When Zn₅SCl₄ (I4₁/a) is calculated with a hybrid's calculation of manganese's light (HSE06 ΔSCF on r2SCAN+U's structure, scaled to measurement), the luminescence energy of divalent manganese is 2.21 eV.
We ran HSE06 on Mg5InGa6Al3Te20 (C2) and found that its computed lowest direct bandgap is 2.00 eV and its computed E_g (with SOC) is 1.73 eV.
We ran r2SCAN+rVV10 on Ag₂CuAsSe₄ (I4̄) and found that its mass per unit volume is 5.81 g/cm³, its energy above the convex hull of competing phases is 34 meV atom⁻¹ and its atomization energy per atom is 3.14 eV/atom.
We ran HSE06 on strontium oxyorthosilicate (Sr₃SiO₅) (P4/ncc) and found that its computed electronic band gap is 5.65 eV.
We ran HSE06 on a neutral O vacancy defect in NbSbO₅ (Cc) and found that its total magnetic moment difference (cell with one vacancy minus perfect cell) is 0.00 μ_B.
We ran the study of adsorption in HSE06 (starting from r2SCAN+rVV10's structures) on Sr₃BN₃(1 1 0) (P4/mmm) and found that its hybrid-DFT (HSE06) adsorption energy for *O is 0.32 eV, its hybrid-DFT (HSE06) adsorption energy for *S is -1.82 eV and its E_ads(O) − E_ads(S) (HSE06) is 2.14 eV.
When NdThTaSiO₈ (C2) is calculated with r²SCAN, the atomic volume is 12.8 A^3/atom.
When the (110) surface of Cs4Bi2O5 (P21/m) is calculated with r2SCAN+rVV10, the γ_surf is 0.27 J/m2.